the RPA on formation and cohesion (on r2SCAN's orbitals) gives YCoGe₂ (space group Cmcm) (remark: from ferromagnetic hcp Co) a RPA formation energy of -0.64 eV atom⁻¹.

the RPA on formation and cohesion (on r2SCAN's orbitals) predicts that Y₃Rh₂Sb₃ (space group Cmcm) has a RPA formation energy of -1.09 eV atom⁻¹ and a cohesive energy in the random-phase approximation of 5.13 eV atom⁻¹.

the RPA on formation and cohesion (on r2SCAN's orbitals) gives strontium disilicide (space group P6₃mc) a RPA formation energy of -0.24 eV atom⁻¹ and a cohesive energy in the random-phase approximation of 3.73 eV atom⁻¹. Measurements on SrSi2 (I41/amd) find a formation enthalpy of -120.9 kJ/mol (298 K, Knudsen effusion mass spectrometry and weight loss).

the RPA on formation and cohesion (on r2SCAN's orbitals) gives Si₂O₃Se (space group Ima2) a RPA formation energy of -2.36 eV atom⁻¹ and a cohesive energy in the random-phase approximation of 5.47 eV atom⁻¹.